Cu2B2S3Se (C2), Te substituting for S (site 2 of 2), 1 in 12 / PBEsol / theoretical largest Eg near the Fermi energy: 1.327 eV / theoretical electronic gap between occupied and empty levels: 1.327 eV
monoclinic LaVO4 (P21/c, monoclinic), P incorporated on the vanadium sublattice, doped with 25% phosphorus / AM05 / theoretical largest Eg near the Fermi energy: 3.565 eV / theoretical electronic gap between occupied and empty levels: 3.565 eV [measured: LaVO4 (P21/c): optical gap 3.4 eV (roughly, from a Tauc plot that assumes an indirect gap, at room temperature, by diffuse reflectance, on a polycrystal)]
cubic SnGe4SiN8 (F-43m, cubic) / HSE06 / theoretical largest Eg near the Fermi energy: 3.256 eV / theoretical electronic gap between occupied and empty levels: 3.256 eV
Cs2NaVF6 (R-3m), neutral F vacancy (site 1 of 2), 40-atom cell / LC-ωPBE (remark: doubtful) / theoretical largest Eg near the Fermi energy: 5.412 eV
monoclinic HfTi2VO8 (Cm, monoclinic), N incorporated on the O sublattice (site 2 of 8), site fraction 1/32 / r²SCANh / theoretical largest Eg near the Fermi energy: 0.389 eV / theoretical electronic gap between occupied and empty levels: 0.000 eV / net μ_spin per cell: 3 Bohr magnetons / largest on-site spin moment: 0.775 Bohr magnetons
monoclinic K4Sc2In2PO7 (Cm, monoclinic), near pair / r²SCAN+rVV10 / theoretical largest Eg near the Fermi energy: 1.702 eV / theoretical electronic gap between occupied and empty levels: 1.702 eV
hexagonal perovskite Ba5Nb4O15 / revM11 / theoretical largest Eg near the Fermi energy: 9.822 eV / theoretical electronic gap between occupied and empty levels: 9.822 eV [measured: band gap 3.59 eV (powder, UV-vis diffuse reflectance)]
spinel ZnGa2O4 (Fd-3m) / vdW-DF-C09 / theoretical largest Eg near the Fermi energy: 2.613 eV / theoretical electronic gap between occupied and empty levels: 2.613 eV